Simulation summary

When AlF3 (R-3c) is measured, a = 4.931, c = 12.446 Å (diffraction) and the density is 3.1 g/cm³ (trigonal). Calculations on α-AlF3 in R-3c with DFT-PBEsol yield a lattice parameter along the a axis of 4.946 Å, a c of 12.51 Å, a density of 3.157 g/cc, a mean nearest-neighbor separation of 1.808 Å and an average distance from Al to its 6 nearest neighbors of 1.808 Å. When unstrained VPt3 (I4/mmm) is measured, a = 3.839 Å (X-ray powder diffraction). Calculations on D022 VPt3 in I4/mmm (+0.75% uniaxial strain along [110]) with DFT-r2SCAN yield a lattice parameter along the a axis of 3.875 Å, a c of 7.875 Å, a density of 17.87 g/cc, a mean nearest-neighbor separation of 2.730 Å, a minimum first-shell distance around V of 2.730 Å and a maximum distance from V to its first-shell neighbors of 2.762 Å. With rVV10, we obtain for Sn2ZrF8 in C2/m (-2.4% biaxial strain in the (001) plane) a lattice parameter along the a axis of 10.13 Å, a unit cell dimension b of 7.516 Å, a c of 5.130 Å, a density of 4.282 g/cc, a mean nearest-neighbor separation of 2.091 Å and a minimum first-shell distance around Sn of 2.194 Å. With DFT-r2SCAN, we obtain for Ca₂Pd₃Au in No. 166 a lattice parameter along the a axis of 5.490 Å, a c of 13.35 Å, a density of 8.528 g/cc and a mean nearest-neighbor separation of 2.890 Å. Calculations on PbCdSn2Se4 in P2/m (-0.8% biaxial strain in the (001) plane) with DFT-r2SCAN yield a lattice parameter along the a axis of 7.246 Å, a unit cell dimension b of 4.201 Å, a c of 7.397 Å, a density of 6.818 g/cc, a mean nearest-neighbor separation of 2.951 Å and a minimum first-shell distance around Cd of 2.917 Å. Calculations on TaPt₂ in No. 139 with DFT-r2SCAN yield a lattice parameter along the a axis of 3.390 Å, a c of 8.434 Å, a density of 19.57 g/cc, a mean nearest-neighbor separation of 2.740 Å and a minimum Pt–neighbor distance d_min of 2.731 Å. Measurements on SnO (tetragonal, P4/nmm) at ambient pressure find a density of 6.45 g/cm³ (298 K). With r2SCAN+rVV10, we obtain for tin monoxide in No. 29 (pressure: 4 GPa) (remark: doubtful: the cell's symmetry or starting geometry may have kept it from a lower structure) a lattice parameter along the a axis of 5.294 Å, a unit cell dimension b of 5.544 Å, a c of 4.369 Å, a density of 6.978 g/cc, a mean nearest-neighbor separation of 2.120 Å and a minimum first-shell distance around Sn of 2.120 Å. With DFT-PBEsol, we obtain for K4ICl7 in P1 (remark: doubtful) a lattice parameter along the a axis of 6.432 Å and a unit cell dimension b of 6.437 Å.